Simulation summary

compound	space group	case	method	minimum direct gap from r²SCAN-based G₀W₀ [eV]	E_g,dir − E_g (G0W0 on r2SCAN) [eV]	lab value
ordered In0.75Ga0.25P	P-43m	start: r²SCAN	G₀W₀@r2SCAN	1.64	0.00	In0.75Ga0.25P (P63mc): band gap = 1.6 eV (nanostructure, 10 K, photoluminescence assigned to band-to-band emission)